We ran r²SCAN on MoNiN2 in P63/mmc and found that its formation energy is -0.3 eV/atom. We ran r²SCAN on CuY3Li2Ge3 in P-6m2 and found that its net magnetic moment is 0.0 μB/atom. We ran r²SCAN on BeB2C2 in P-4n2 and found that its density is 2.90 g/cm³, its energy above competing phases is 248 meV/atom and its cohesive energy is 6.18 eV/atom. We ran HSE06 on VTiF6 in R-3 and found that its calculated least direct gap is 1.04 eV. We ran the RPA on formation and cohesion (on PBEsol's orbitals) on InPd in P213 (remark: from fcc In) and found that its formation energy by the RPA is -0.60 eV per atom. As measured, InPd (Pm-3m) has a formation enthalpy of -122.8 kJ/mol (powder, 320 K, liquid-tin solution calorimetry). When GaEuSi in P-6m2 is calculated with r²SCAN, the density is 6.26 g/cm³, the cohesive energy is 3.87 eV/atom and the states at Fermi level is 0.50 per eV per atom. We ran r²SCAN on OsMn in Pm-3m and found that its largest atomic moment is 3.26 μB, its magnetisation is 1.31 T and its size of the spin polarisation at Fermi level is 81 %. We ran r²SCAN on K2NiCr9S16 in P-1 and found that its formation energy is -1.1 eV/atom. When NiMgO2 in P4/mmm is calculated with r2SCAN+rVV10, the density is 5.29 g/cm³, the energy above competing phases is -5 meV/atom and the cohesive energy is 5.25 eV/atom. We ran r²SCAN on CuCsF5 in P4/mmm and found that its largest atomic moment is 0.37 μB, its magnetisation is 0.00 T and its lead of parallel spins over the best other order is -27 meV per magnetic atom. We ran HSE06 on nitrosyl chloride in Pnma and found that its calculated least direct gap is 3.23 eV. When U3Rb2O9 in Pmmm is calculated with r²SCAN, the formation energy is -3.2 eV/atom.